Simulation summary

AlBP2 (#156), ε_[11-20] = +2%, uniaxial
functional: r2SCAN meta-GGA
lattice parameter a: 3.515 Å
unit-cell edge length c: 5.974 Å
crystal density: 2.561 g/cm³
mean nearest-neighbour distance: 2.086 Å
min. Al–1NN distance: 2.265 Å
maximum distance from Al to its first-shell neighbors: 2.374 Å

AgCaSeCl (#166)
functional: HSE06+D3
lattice parameter a: 4.273 Å
unit-cell edge length c: 37.57 Å
crystal density: 4.401 g/cm³
mean nearest-neighbour distance: 2.749 Å
min. Se–1NN distance: 2.720 Å
maximum distance from Se to its first-shell neighbors: 2.961 Å

MoNbTiSi6 (#3)
functional: r2SCAN meta-GGA
lattice parameter a: 4.708 Å
lattice parameter b: 6.504 Å
unit-cell edge length c: 4.717 Å
crystal density: 5.366 g/cm³
mean nearest-neighbour distance: 2.534 Å
β angle of the conventional unit cell: 119.7 deg

ε-InAu3
functional: r2SCAN meta-GGA
remark: doubtful: the k-mesh, or the interpolation on it, may be too coarse
lattice parameter a: 4.693 Å
unit-cell edge length c: 5.211 Å
observed: a = 4.746, b = 5.864, c = 5.168 Å (X-ray diffraction, on the paper's own axes)

Pt4MoW (#123)
functional: r2SCAN meta-GGA
lattice parameter a: 2.767 Å
unit-cell edge length c: 11.97 Å
crystal density: 19.20 g/cm³
mean nearest-neighbour distance: 2.732 Å
mean nearest-neighbour (NN) distance of tungsten for a coordination number of 12: 2.743 Å

GaGeTe (#12), ε_[100] = +0.75%, uniaxial
functional: r2SCAN+rVV10
lattice parameter a: 7.069 Å
lattice parameter b: 4.044 Å
unit-cell edge length c: 11.90 Å
crystal density: 5.377 g/cm³
mean nearest-neighbour distance: 2.503 Å
min. Ge–1NN distance: 2.425 Å
observed: unstrained GaGeTe (rhombohedral, R-3m): density 5.3 g/cm³ (directly measured, below X-ray density)

La2MgSiO6 (#87)
functional: HSE06 hybrid DFT
lattice parameter a: 5.359 Å
unit-cell edge length c: 7.636 Å
crystal density: 6.453 g/cm³
mean nearest-neighbour distance: 1.960 Å

Ta2Co (I4/mcm), -2% biaxial strain in the (001) plane
functional: r2SCAN meta-GGA
lattice parameter a: 5.957 Å
unit-cell edge length c: 5.042 Å
crystal density: 15.62 g/cm³
mean nearest-neighbour distance: 2.551 Å
min. Co–1NN distance: 2.521 Å
maximum distance from Co to its first-shell neighbors: 2.565 Å
observed: unstrained Ta2Co (I4/mcm): a = 6.116, c = 4.969 Å (diffraction)

Al5AsSb4 (#160), ε_[1-100] = +2%, uniaxial
functional: HSE06 hybrid DFT
lattice parameter a: 4.354 Å
unit-cell edge length c: 52.45 Å
crystal density: 4.085 g/cm³
mean nearest-neighbour distance: 2.610 Å
min. As–1NN distance: 2.472 Å
maximum distance from As to its first-shell neighbors: 2.614 Å

Cu2PdLa (#160)
functional: r2SCAN meta-GGA
lattice parameter a: 4.264 Å
unit-cell edge length c: 14.74 Å
crystal density: 7.994 g/cm³
mean nearest-neighbour distance: 2.627 Å

TaRuNiCu (Pmmm)
functional: r2SCAN meta-GGA
lattice parameter a: 3.501 Å
lattice parameter b: 3.789 Å
unit-cell edge length c: 3.974 Å
crystal density: 12.73 g/cm³
mean nearest-neighbour distance: 2.579 Å
min. Cu–1NN distance: 2.579 Å

LiSc2NbO6 (R3), +4.5% biaxial strain in the (0001) plane
functional: HSE06 hybrid DFT
lattice parameter a: 5.509 Å
unit-cell edge length c: 14.06 Å
crystal density: 3.852 g/cm³
mean nearest-neighbour distance: 2.027 Å
min. O–1NN distance: 1.921 Å
maximum distance from O to its first-shell neighbors: 2.269 Å